Task: estimate the PBE+D4 result for antiperovskite Ca3NBi [Pm-3m].
Answer: average volume per atom 24 Å³ per atom
In experiments on it, the volume is 23.36 Å³/atom (diffraction).

Task: estimate the r²SCAN result for TiNbMo<sub>2</sub> [Imm2, orthorhombic].
Answer: average volume per atom 16 Å³ per atom

Task: estimate the HSEsol result for substitutional indium on the germanium site in GeSi<sub>2</sub>O<sub>6</sub> [C2, monoclinic] (1 in every 4 substituted).
Answer: calculated largest E<sub>g</sub> near the Fermi energy 5.489 eV, calculated HOMO-LUMO gap 0.000 eV, net spin magnetic moment per cell 1 μ_B and maximum site-projected spin moment 0.174 μ_B

Q: What does GGA-PBE give for the (110) surface of TiHfCN [P4/mmm] (6.7 Å film)?
A: The γ<sub>surf</sub> is 1.5 J/m2.